As measured, Pt (Fm-3m) has a volume of 15.09 Å³/atom (diffraction). r2SCAN predicts that platinum has a volume per atom of 15.3 Å3/atom. PBEsol gives Al2AsSb in P-4m2 (remark: doubtful) a volume per atom of 26.0 Å3/atom. SevenNet-l3i5 (machine-learned potential) gives HfK2SnTe4 in P2/m, no. 10 a volume per atom of 35.2 Å3/atom. As measured, SrSe (Fm-3m) has a volume of 30.23 Å³/atom (diffraction). r2SCAN gives rock-salt strontium selenide in Fm-3m, no. 225 a volume per atom of 30.9 Å3/atom. r2SCAN gives CdIn2Zr in P4/mmm, no. 123 a volume per atom of 21.6 Å3/atom. r2SCAN gives As2Ga4GeSe in I-42m, no. 121 a volume per atom of 23.2 Å3/atom. HSE06 predicts that Cu4InZr in F-43m, no. 216 has a volume per atom of 14.9 Å3/atom. HSE06+D3 gives oxygen in Cmcm, no. 63 (6 GPa) a volume per atom of 9.8 Å3/atom. In experiments on ZrB2 (P6/mmm), the volume is 10.18 Å³/atom (diffraction). r2SCAN+D3(BJ)-ATM predicts that AlB2-type zirconium diboride has a volume per atom of 10.2 Å3/atom. LDA gives CoGeMn2 in F-43m, no. 216 a volume per atom of 10.9 Å3/atom. r2SCAN gives AlAsGaInP2 in Cm, no. 8 a volume per atom of 22.9 Å3/atom. r2SCAN gives Hf2NbSn in P4/mmm a volume per atom of 20.7 Å3/atom. PBEsol predicts that Ba2Sc2P2C in I4/mmm has a volume per atom of 23.0 Å3/atom. PBEsol gives BeCs4Sb2 in R-3m, no. 166 a volume per atom of 48.1 Å3/atom. r2SCAN predicts that ZrTi2Ni3Si3 in P3m1 (+1.5% biaxial strain in the (0001) plane) has a volume per atom of 15.2 Å3/atom. As measured, unstrained WS2 (P63/mmc) has a volume of 17.68 Å³/atom (diffraction). r2SCAN+D3(BJ) gives tungstenite (tungsten disulfide) in P6_3/mmc, no. 194 ((0001) plane strained biaxially by -0.75%) a volume per atom of 17.7 Å3/atom. r2SCAN gives AsIn4NPSb in Cm, no. 8 a volume per atom of 25.3 Å3/atom. r2SCAN gives RuCu7 in Fm-3m a volume per atom of 11.8 Å3/atom. SCAN gives PdTa in P4/nmm, no. 129 a volume per atom of 16.1 Å3/atom. LDA gives magnesium nitride in R-3c, no. 167 (16 GPa) a volume per atom of 10.5 Å3/atom. PBEsol predicts that CaTe4Zn3 in P-4m2, no. 115 has a volume per atom of 31.1 Å3/atom. r2SCAN gives Cr2MoNb2Ta in Cmmm, no. 65 ((010) plane strained biaxially by -1.2%) a volume per atom of 15.2 Å3/atom. As measured, GeIr (Pnma) has a volume of 15.37 Å³/atom (diffraction). HSE06 gives GeIr in P2_13, no. 198 a volume per atom of 14.3 Å3/atom. r2SCAN predicts that TiCu3 in Fm-3m has a volume per atom of 12.6 Å3/atom.